First-principles data

Compound	Space group	Functional	V/N [Å^3/atom]	measured
lammerite (Cu3(AsO4)2)	P21/c	r2SCAN+U	11.2	volume = 11.85 Å³/atom (diffraction)
GeTeS	P4̄	r2SCAN+rVV10	28.4	-
CaSn₈	P3̄m1	r2SCAN meta-GGA	33.8	-
Ag₂Nb₂S₅	P2₁/m	r2SCAN+rVV10	18.6	-